DFT results

Crystal; Space group; Case; Theory; Remark; Result; lab value
2H-tin(IV) sulfide; -; sheared by +0.75% between the [11-20] and [0001] axes; GW (G0W0@PBE); -; calculated minimum direct energy gap 2.497 eV; unstrained SnS2 (CdI2 type (C6), P-3m1): smallest direct gap 2.88 eV (direct transition, optical absorption)
gallium(II) selenide; -; atomically thin sheet, uniaxially strained by +1% along a shortest lattice vector; r2SCAN; without LO-TO splitting; highest-frequency Γ mode without LO–TO splitting 307 cm^-1; -
HfO2; P42/nmc; -; PBEsol; -; mean atomic volume 11 Å³/atom; HfO2 (P21/c): volume 11.53 Å³/atom (diffraction)
Mo₄SSe₇; Pm, no. 6; [100] axis strained uniaxially by -2%; LDA; -; calculated minimum direct energy gap 1.118 eV; -
C1b MnPtSb; -; -; LDA; -; lowest optical-branch frequency at the BZ center (negative for an imaginary mode) 175.2 cm^-1; -
HfGe3O8; Cmmm; -3.6% biaxial strain in the (001) plane; PET-MAD-S 1.6 (machine-learned potential); -; mean atomic volume 10 Å³/atom; -
aluminium arsenate; P3₁21, no. 152; +4.5% (0001) biaxial strain; PBEsol; -; CBM effective mass 0.52 m_0; -
CdMnS₂; Cm, no. 8; [100] axis strained uniaxially by +1.2%; PBE; -; "distance from Cd to its farthest first-shell neighbor 2.570 angstrom; average transverse strain -0.403 %"; -
Ag₅InSbSn; Pmm2, no. 25; (001) plane strained biaxially by +3%, remaining dimensions unchanged; PBE; -; D(E) averaged from about 0.2 eV below to about 0.2 eV above EF 0.311 states/eV per atom; -
body-centered cubic metallic lithium; -; -; PBEsol; -; "D(E) averaged from about 0.2 eV below to about 0.2 eV above EF 0.481 states/eV per atom; mean carrier speed at the Fermi energy 8.371 10⁵ m/s; direction-averaged Drude plasma frequency 6.708 eV; ρ × λ (directional average) 9.449 10⁻¹⁶ Ω m²"; plasma energy 6.4 eV (Drude fit to optical data)
SiC; P-6m2; -; PBEsol; -; compression modulus 200 GPa; SiC (phase not stated): bulk modulus 213 GPa (ceramic)
FeB-type hafnium monosilicide; -; [100] axis strained uniaxially by -2%; r2SCAN; -; "distance from Hf to its farthest first-shell neighbor 2.842 angstrom; average transverse strain 0.590 %"; -
K4Li2AsP; Amm2; +3% biaxial strain in the (001) plane, other dimensions held; r2SCAN; -; calculated minimum direct energy gap 1.250 eV; -
CoNiSi₂; Pmc2₁, no. 26; -0.8% (001) biaxial strain; PBE; -; D(E) averaged from about 0.2 eV below to about 0.2 eV above EF 0.343 states/eV per atom; -
bismuth oxyselenide; I4/mmm, no. 139; [001] axis strained uniaxially by -0.75%; PBEsol; without LO-TO splitting; highest-frequency Γ mode without LO–TO splitting 440 cm^-1; -
GeHf₂Si₃; C2, no. 5; -; LDA; -; formation energy from the elements -0.6 eV/atom; -
CO₄Si; F-43m, no. 216; -; PW91; -; CBM effective mass 0.64 m_0; -
BaLi2; P6/mmm; -; PBE+D3; -; compression modulus 10 GPa; -
As₄Ga₅Sb; R3m, no. 160; [0001] axis strained uniaxially by +1.2%; GFN1-xTB (tight binding); -; "elastic strain energy 1.004 meV atom⁻¹; longitudinal stress in uniaxial tension (+) or compression (−) 1.074 GPa"; -
monoclinic nickel diphosphide; -; -; SevenNet-l3i5 (machine-learned potential); -; mean atomic volume 15 Å³/atom; volume 14.50 Å³/atom (diffraction)
Ga₂In₄P₃Sb₃; Cm, no. 8; -0.8% (001) biaxial strain; PBEsol0; -; calculated bandgap energy 1.1 eV; -
NbSbSe₄; P-6m2, no. 187; -; rVV10; -; "C33 42.16 GPa; C44 0.88 GPa"; -
O₆PbRuSr₂; I4/m, no. 87; -; PBE; -; net magnetization 0.2 μB/atom; -
LiS₂Sb; I4₁/amd, no. 141; -; r2SCAN; -; "density ρ 3.986 g/cc; mean nearest-neighbour distance 2.706 angstrom; a-axis length 5.411 angstrom; c-axis lattice parameter 10.97 angstrom"; -
AgHV2O6; R3; -; B3LYP; -; calculated minimum direct energy gap 2.445 eV; -
Hf3ZrCN3; Pmm2; -; PBE; -; calculated bandgap energy 0.0 eV; -
L12 TiNi3; Pm-3m; -; EAM (force field); -; mean atomic volume 12 Å³/atom; TiNi3 (P63/mmc): volume 11.67 Å³/atom (diffraction)
AuCo₂FeNi₄; Pmm2, no. 25; -; MACE-MPA-0 (machine-learned potential); -; "shear modulus (VRH average) 85.74 GPa; Hill Young's modulus EH 223.2 GPa; ν (Hill average) 0.302; aggregate compressional wave velocity VP 5.376 km s⁻¹; polycrystalline shear wave velocity 2.865 km s⁻¹; Debye temperature ΘD from the average sound velocity 415.9 K"; -
CrPb₂Te₆W; -; atomically thin sheet; PBE; -; highest spin moment of any atom 2.457 μB; -
scheelite-type yttrium chromate(V); -; -1% (001) biaxial strain; PBE; -; "a-axis length 4.989 angstrom; c-axis lattice parameter 11.46 angstrom; density ρ 4.773 g/cc; mean nearest-neighbour distance 1.819 angstrom; shortest Y–neighbor distance in the first coordination shell 2.327 angstrom; distance from Y to its farthest first-shell neighbor 2.425 angstrom"; unstrained YCrO4 (I41/a): a = 5, c = 11.259 Å (synchrotron powder XRD)
h-BN; P63/mmc; -1% biaxial strain in the (0001) plane; rev-vdW-DF2; -; "elastic strain energy 6.381 meV atom⁻¹; average of the two in-plane principal stresses (tension taken as positive) -11.38 GPa"; -
In₂N₇Sc₅; I4/mmm, no. 139; -; PBE; -; mean atomic volume 12 Å³/atom; -